{"compound": "Ge3N8Si3", "space_group": "R-3m", "system": "In substitutional on Si (In_Si), on 1 of 6 sublattice sites", "method": "PBEsol", "lattice parameter a [Å]": 5.721, "unit cell dimension c [Å]": 14.07, "average bond length at the dopant site (6 nearest neighbors) [Å]": 2.117, "ΔV/V (per-atom volumes) [%]": 4.725}
{"compound": "Ge2HfSi2Ti", "space_group": "F222", "method": "PBE", "lattice parameter a [Å]": 5.058, "unit cell dimension b [Å]": 8.663, "unit cell dimension c [Å]": 8.876}
{"compound": "GePt8Si7", "space_group": "Pm", "system": "As substitutional on Si (As_Si) (site 2 of 7), 7.14% As-doped", "method": "PBEsol", "lattice parameter a [Å]": 5.944, "unit cell dimension b [Å]": 3.629, "unit cell dimension c [Å]": 11.28, "average bond length at the dopant site (8 nearest neighbors) [Å]": 2.704, "ΔV/V (per-atom volumes) [%]": 1.029}
{"compound": "GeO2SiSr6", "space_group": "Imm2", "method": "PBEsol", "lattice parameter a [Å]": 7.060, "unit cell dimension b [Å]": 10.00, "unit cell dimension c [Å]": 7.098}
{"compound": "MoTe4W", "space_group": "Pmma", "method": "rev-vdW-DF2", "lattice parameter a [Å]": 14.09, "unit cell dimension b [Å]": 3.536, "unit cell dimension c [Å]": 6.124, "mass density [g/cm^3]": 8.604, "average distance from each atom to its closest neighbor [Å]": 2.733, "average layer spacing d_avg [Å]": 7.042}
{"compound": "Ga2Y", "space_group": "P6/mmm", "system": "Sn substitutional on Ga (Sn_Ga), 12.5% Sn-doped", "method": "PBE", "lattice parameter a [Å]": 4.293, "unit cell dimension c [Å]": 4.114, "average bond length at the dopant site (3 nearest neighbors) [Å]": 2.604, "ΔV/V (per-atom volumes) [%]": 2.953}
{"compound": "HfS4Zr", "space_group": "P2/m", "system": "Sb substitutional on Hf (Sb_Hf), on 1 of 4 sublattice sites", "method": "r²SCAN+D3(BJ)", "lattice parameter a [Å]": 5.848, "unit cell dimension b [Å]": 3.659, "unit cell dimension c [Å]": 6.351, "average bond length at the dopant site (6 nearest neighbors) [Å]": 2.586, "ΔV/V (per-atom volumes) [%]": 0.974}
{"compound": "Ag4La3Sn4", "space_group": "C2/m", "system": "Ba substitutional on La (Ba_La) (6-fold site), on 1 of 9 sublattice sites", "method": "PBEsol", "lattice parameter a [Å]": 8.762, "unit cell dimension b [Å]": 15.61, "unit cell dimension c [Å]": 4.706, "average bond length at the dopant site (6 nearest neighbors) [Å]": 3.378, "ΔV/V (per-atom volumes) [%]": 1.254}
{"compound": "Cd2SeS", "space_group": "P-4m2", "method": "PBEsol", "lattice parameter a [Å]": 4.216, "unit cell dimension c [Å]": 5.958}
{"compound": "SSeW", "space_group": "Cm", "method": "PBE+D3(BJ)", "lattice parameter a [Å]": 25.59, "unit cell dimension b [Å]": 3.214, "unit cell dimension c [Å]": 5.562, "conventional unit-cell parameter β [degrees]": 102.4}
{"compound": "CdMgO3Zn", "space_group": "P2_1/m", "method": "r2SCAN", "lattice parameter a [Å]": 5.507, "unit cell dimension b [Å]": 3.088, "unit cell dimension c [Å]": 7.601, "mass density [g/cm^3]": 6.426, "average distance from each atom to its closest neighbor [Å]": 2.136, "conventional unit-cell parameter β [degrees]": 90.18}
{"compound": "Hf2O8SiSn", "space_group": "I-4m2", "system": "Zr substitutional on Sn (Zr_Sn), on 1 of 4 sublattice sites", "method": "LDA", "lattice parameter a [Å]": 6.634, "unit cell dimension c [Å]": 6.329, "average bond length at the dopant site (4 nearest neighbors) [Å]": 1.915, "ΔV/V (per-atom volumes) [%]": 0.196}
{"compound": "CdSb2Sn", "space_group": "R3m", "method": "PBEsol", "lattice parameter a [Å]": 4.623, "unit cell dimension c [Å]": 22.30}
{"compound": "Hf4N5Zr", "space_group": "I4/mmm", "system": "O substitutional on N (O_N) (next to 2 Hf and 4 Zr), 20% O-doped", "method": "r2SCAN", "lattice parameter a [Å]": 3.197, "unit cell dimension c [Å]": 22.64, "average bond length at the dopant site (6 nearest neighbors) [Å]": 2.275, "ΔV/V (per-atom volumes) [%]": -0.206}
{"compound": "heazlewoodite (Ni3S2)", "method": "PBE", "lattice parameter a [Å]": 5.725, "unit cell dimension c [Å]": 7.132, "mass density [g/cm^3]": 5.911, "average distance from each atom to its closest neighbor [Å]": 2.255, "min. internuclear distance [Å]": 2.255, "observed": "a = 5.748, c = 7.124 Å (X-ray powder diffraction with internal standard), density = 5.87 g/cm³"}
{"compound": "Al4S2SeTe", "space_group": "P3m1", "system": "Zn substitutional on Al (Zn_Al) (site 3 of 4), on 1 of 16 sublattice sites", "method": "PBE+D3(BJ)", "lattice parameter a [Å]": 3.680, "unit cell dimension c [Å]": 16.34, "average bond length at the dopant site (4 nearest neighbors) [Å]": 2.617, "ΔV/V (per-atom volumes) [%]": -1.320}
{"compound": "GeInScSe4", "space_group": "I-4m2", "method": "PBEsol", "lattice parameter a [Å]": 5.484, "unit cell dimension c [Å]": 10.94, "mass density [g/cm^3]": 5.534, "average distance from each atom to its closest neighbor [Å]": 2.697, "average distance between Ge and its 6 nearest neighbours [Å]": 2.726}
{"compound": "LaAuAl3", "space_group": "I4mm", "system": "Pd substituting for Au, 1 in 5", "method": "r2SCAN", "lattice parameter a [Å]": 4.361, "unit cell dimension c [Å]": 10.89, "average bond length at the dopant site (5 nearest neighbors) [Å]": 2.485, "ΔV/V (per-atom volumes) [%]": -0.369}
{"compound": "GeSi", "space_group": "P-6m2", "system": "Ga substitutional on Si (Ga_Si) (next to 4 Si), on 1 of 36 sublattice sites", "method": "PBE", "lattice parameter a [Å]": 3.947, "unit cell dimension c [Å]": 13.06, "average bond length at the dopant site (4 nearest neighbors) [Å]": 2.424, "ΔV/V (per-atom volumes) [%]": 0.152}
{"compound": "La3YO6", "space_group": "P3m1", "method": "PBEsol", "lattice parameter a [Å]": 3.846, "unit cell dimension c [Å]": 11.95}
{"compound": "Al3GaO6", "space_group": "Cm", "method": "r2SCAN", "lattice parameter a [Å]": 11.95, "unit cell dimension b [Å]": 2.948, "unit cell dimension c [Å]": 5.662}
{"compound": "Bi4I3Br", "space_group": "Cm", "system": "Si substituting for Bi (site 3 of 4), 1 in 12", "method": "PBE+D3(BJ)", "lattice parameter a [Å]": 14.43, "unit cell dimension b [Å]": 4.298, "unit cell dimension c [Å]": 10.40, "average bond length at the dopant site (5 nearest neighbors) [Å]": 2.846, "ΔV/V (per-atom volumes) [%]": -2.074}
{"compound": "cubic perovskite CsCdBr3", "space_group": "Pm-3m", "method": "r2SCAN", "lattice parameter a [Å]": 5.545, "mass density [g/cm^3]": 4.724, "average distance from each atom to its closest neighbor [Å]": 3.002, "average distance between Br and its 2 nearest neighbours [Å]": 2.772, "observed": "a = 5.33 Å (diffraction); CsCdBr3 (hexagonal, P63/mmc): density = 4.77 g/cm³"}
{"compound": "InLiO", "space_group": "P4/mmm", "system": "Pb substitutional on In (Pb_In), on 1 of 8 sublattice sites", "method": "PBEsol", "lattice parameter a [Å]": 2.995, "unit cell dimension c [Å]": 4.497, "average bond length at the dopant site (2 nearest neighbors) [Å]": 2.357, "ΔV/V (per-atom volumes) [%]": 1.645}